{"formula": "MgHfZrIn", "sg": "P2/m", "xc": "HISS", "density of states within about 0.4 eV of the Fermi level [states/eV per atom]": 0.592, "energy of mixing from MgZr2In and MgHf2In in the P4/mmm structure [meV/atom]": -9.002}
{"formula": "BaZrO3", "sg": "I4/mcm", "case": "biaxially strained by +3% in the (001) plane", "experiment": "unstrained BaZrO3 (Pm-3m): volume = 14.73 Å³/atom (diffraction)", "xc": "rVV10", "volume [Å³/atom]": 15.9}
{"formula": "In3SbSeS", "sg": "Cmcm", "xc": "PET-OMAD-S (machine-learned potential)", "elastic Debye temperature [K]": 213.4}
{"formula": "Pd2SSe", "sg": "P-4m2", "xc": "PET-OMAD-S (machine-learned potential)", "remark": "without LO-TO splitting", "top optical phonon [cm-1]": 387}
{"formula": "CeCuAl3", "sg": "Fmm2", "xc": "rev-vdW-DF2", "net moment [μB/atom]": 0.13}
{"formula": "MgZrRuCu", "sg": "P4mm", "xc": "DFT (PBEsol)", "shear modulus (Hill average) [GPa]": 48.17, "Young's modulus (Hill average) [GPa]": 126.6, "elastic constant C11 [GPa]": 181.6, "elastic constant C12 [GPa]": 97.73, "elastic constant C13 [GPa]": 83.65, "elastic constant C33 [GPa]": 140.4}
{"formula": "CsK2ScP2O8", "sg": "P-3m1", "case": "uniaxial strain ∥ [11-20]: -2.4%", "xc": "DFT (PBEsol)", "lowest optical phonon at the zone centre (negative if imaginary) [cm⁻¹]": 36.23, "mean electronic relative permittivity": 3.059, "long-wavelength refractive index (mean over directions)": 1.749}
{"formula": "Zn3PI3", "sg": "Pm", "xc": "hybrid DFT (HSE06)", "calculated smallest direct gap [eV]": 3.030}
{"formula": "Sr4CaTe5", "sg": "I4/mmm", "xc": "DFT (r2SCAN)", "lowest optical phonon at the zone centre (negative if imaginary) [cm⁻¹]": 32.76, "mean lattice thermal conductivity at 300 K [W/(m K)]": 6.588, "lattice thermal conductivity across the c axis at 300 K [W/(m K)]": 7.370, "mean lattice thermal conductivity at 300 K with a single isotope of each element [W/(m K)]": 6.762}
{"formula": "K2Li2SeTe", "sg": "P4mm", "case": "uniaxial strain ∥ [110]: -2.4%", "xc": "PET-OMat-S (machine-learned potential)", "lowest optical phonon at the zone centre (negative if imaginary) [cm⁻¹]": 77.05}
{"formula": "HfZr2Co3Zn3In3", "sg": "Imm2", "xc": "DFT (r2SCAN)", "longest distance from Hf to its first shell of neighbours [Å]": 2.736}
{"formula": "K3H3BrCl2I3", "sg": "P1", "xc": "DFT (PBEsol)", "remark": "doubtful", "lattice constant b [Å]": 8.117}